M06-SX predicts that InAlCl6 in C2 (+0.5% biaxial strain in the (001) plane) has a calculated smallest direct gap of 5.781 eV.
In experiments on SnO2 (P42/mnm), the band gap is 3.6 eV (n-type). HSE06 hybrid DFT predicts that tin dioxide (SnO₂) in Cc, No. 9 has a calculated smallest direct gap of 4.071 eV.
HSE06 hybrid DFT gives Hg2Zn3S5 in R3m (+2% uniaxial strain along [11-20], other dimensions held) a calculated smallest direct gap of 1.517 eV, an elastic strain energy of 2.655 meV/atom and a longitudinal stress in uniaxial tension (+) or compression (−) of 1.882 GPa.
DSH gives Ca₄AsP₁₁ in P1, No. 1 (+1% biaxial strain in the (100) plane) a calculated smallest direct gap of 2.094 eV.
In the lab, MgSiN2 (Pna21) shows a smallest direct gap of 6.35 eV (film, optical transmittance). r2SCAN meta-GGA gives MgSiN2 in I-42d (on the lattice of CdSiN2) a calculated smallest direct gap of 4.142 eV.
r2SCAN+D3(BJ) predicts that InGa3SbAs3 in Amm2 (at 2 GPa) has a calculated smallest direct gap of 0.542 eV.
DD-PBE0 gives LaInO3 in P63/mmc (-3% uniaxial strain along [11-20], other dimensions held) a calculated smallest direct gap of 4.736 eV.
vdW-DF-cx predicts that RbLi2SbBr6 in R-3 (+0.8% biaxial strain in the (0001) plane) has a calculated smallest direct gap of 3.047 eV.